triclinic Ga2Al2SiGeO10 [P1] | MACE-MPA-0 (machine-learned potential) | V/N 12.0 Å^3/atom
Pb5S4Se [R-3m] | DFT-PBEsol | lowest Γ-point phonon frequency excluding acoustic modes (imaginary reported as negative) 33.43 1/cm
Mn3FeRu2As3 [Amm2] | DFT (LDA) | density of states N(E) averaged over approximately E_F ± 0.4 eV 0.651 states/eV per atom | degree of spin polarisation around E_F -34.78 % | maximum spin magnetic moment on a single atom 3.435 μ_B
A-type europium(III) oxide [P-3m1], (0001) surface, 6.0 Å film | DFT-PBE | workfunction 5.29 eV [measured: Eu2O3 (phase not stated): work function = 2.48 eV (apparent, from Richardson plot, thermionic emission)]
ordered GaTe0.5Se0.5, neutral vacancy on the gallium sublattice (V_Ga) (site 2 of 6) in a sheet, 36-atom cell, from the pure elements | DFT-PBE (remark: doubtful) | defect formation enthalpy ΔH_f 1.69 eV
rhombohedral CoNi [R-3m], neutral cobalt antisite on the nickel site (Co_Ni), 32-atom cell | DFT-PBEsol | density of states N(E) averaged over approximately E_F ± 0.4 eV 1.141 states/eV per atom | degree of spin polarisation around E_F -67.76 % | total spin magnetic moment of the cell 37.57 μ_B | maximum spin magnetic moment on a single atom 1.734 μ_B
alpha-quartz silica [P3121], (0001) surface, 7.3 Å film | DFT (LDA) | calculated direct gap E_g,dir 3.757 eV [measured: bulk SiO2 (P42/mnm): optical gap = 8.75 eV (single crystal, 290 K, optical absorption threshold)]
wurtzite GaP [P63mc] | RPBE+D3 | calculated bandgap 1.53 eV [measured: GaP (P63mc): band gap = 2.19 eV (nanostructure, film, 10 K, photoluminescence excitation)]
monoclinic ZnSnAsP [Cc], (010) surface, 8.1 Å film | DFT-r2SCAN | average distance from each atom to its closest neighbor 2.414 angstrom | slab thickness between the outermost nuclei 6.577 angstrom | minimum interatomic distance 2.321 angstrom
SrHfSe6, sheet | DFT-PBE (remark: doubtful) | density of states N(E) averaged over approximately E_F ± 0.4 eV 0.341 states/eV per atom
monoclinic TiVSi4 [P2/c], (001) surface, 11.5 Å film | rev-vdW-DF2 | workfunction 4.88 eV
trigonal TiMoSeTe3 [P3m1], antimony dopant on a tellurium site (Sb_Te) (site 1 of 3), 1 in 12 | rev-vdW-DF2 | a-axis length 3.493 angstrom | c-axis length 13.91 angstrom | avg. dopant–NN distance (3 neighbors) 2.891 angstrom | lattice volume change on a per-atom basis -0.964 %
beta-gallium selenide [P63/mmc], sheet, 3 layers | DFT (LDA) | ionisation energy 5.32 eV [measured: GaSe (P-6m2): ionisation energy = 5.4 eV (ultraviolet photoemission in ultrahigh vacuum)]
tetragonal Li4PbSe2I2 [P4/mmm], neutral lead antisite on the selenium site (Pb_Se), 36-atom cell, from the pure elements | PBE+D3 (remark: doubtful: it includes the strain energy of another functional's geometry) | defect formation enthalpy ΔH_f 4.30 eV
HfWN2 [P-6m2], O substituting for N, 25% O | LAK | density of states N(E) averaged over approximately E_F ± 0.4 eV 0.372 states/eV per atom
trigonal MoSeTe [P-3m1], sheet, 3 layers | HSE06@PBE (remark: doubtful) | electron affinity 4.10 eV
Sb4SeTe5 [Cm], sheet, 1 layer | PBE+D3(BJ) (remark: doubtful) | electron affinity 4.37 eV
rammelsbergite (nickel diarsenide) [Pnnm], (001) surface, 5.4 Å film | DFT-PBEsol | calculated bandgap 0.00 eV [measured: bulk NiAs2 (β, rammelsbergite, marcasite type, Pnnm): band gap = 0.05 eV (ceramic, thermal gap, approximate, from data at 400-500 K, resistivity vs temperature)]
TaNbC2 [R-3m], (11-20) surface, 4.7 Å film | DFT-PBEsol | E_surf 3.64 J/m²
monoclinic WMoSe2Te2 [Cm], sheet, 2 layers | DFT (LDA) | electron affinity 4.12 eV
rutile HfO2 [P42/mnm], (100) surface, 4.8 Å film | HSE06@PBE | calculated bandgap 6.00 eV [measured: bulk HfO2 (phase not stated): band gap = 5.5 eV (approximate)]
orthorhombic Rb2Se3 [Cmc21] | DFT-PBEsol | V/N 32.0 Å^3/atom [measured: volume = 34.02 Å³/atom (diffraction)]
tetragonal niobium phosphide [I41md], titanium dopant on a niobium site (Ti_Nb), 1 in 18 | DFT-PBE (remark: doubtful: it includes the strain energy of another functional's geometry) | substitution energy -0.12 eV
monoclinic aluminum chloride [C2/m], sheet, 4 layers | r2SCAN+D3(BJ) | calculated bandgap 5.94 eV